Simulation summary

According to PET-OMat-S (machine-learned potential), Ta4Mo in I4/m, #87 has a K0 of 197 GPa.

According to hybrid DFT (HSE06), Co2Ru4Ni6Cu3 in C2/m (remark: doubtful: the run may have ended in a false, metastable or unconverged electronic or spin state) has a V/N of 12.3 Å³ per atom.

According to MACE-MPA-0 (machine-learned potential), NbMnGaC in P-6m2, #187 has a K0 of 180 GPa.

According to DFT (PBEsol), Ba4Ga6O12S in I-43m, #217 has a median energy of optical excitations of 8.363 eV.

According to DFT (PBEsol), Mn2NbB4 in Immm, #71 has a V/N of 8.6 Å³ per atom.

According to LDA+U, monoclinic NaNiO2 (biaxial ε∥ = -1.5%, (001) plane) has a max. atomic spin moment ms of 1.006 Bohr magnetons. Measurements on unstrained NaNiO2 (monoclinic Jahn-Teller distorted layered structure, C2/m) find an ordered moment of 1 μB (powder, for Ni, neutron diffraction).

According to SevenNet-0 (machine-learned potential), Rh3Ni3Ru2Al8 in P4/mmm (-0.5% biaxial strain in the (001) plane) has a V/N of 13.1 Å³ per atom.

At the optB88-vdW level, MgHfNbAg in P4mm, #99 (remark: doubtful: it includes the strain energy of another functional's geometry) shows a formation energy of 0.01 eV/atom.